Simulation summary

GGA-PBE predicts that a neutral v_In center in trigonal InSb (space group P3m1, No. 156) (36 atoms per supercell) has a mean radial displacement of the defect's first coordination shell (positive outward) of -0.352 Å and a max. displacement of host atoms of 0.436 Å.
MACE-MPA-0 (machine-learned potential) gives hexagonal ZnTe (space group P6₃mc, No. 186) a volume per atom of 29.9 Å³/atom. Experimentally, it has a volume of 27.59 Å³/atom (diffraction).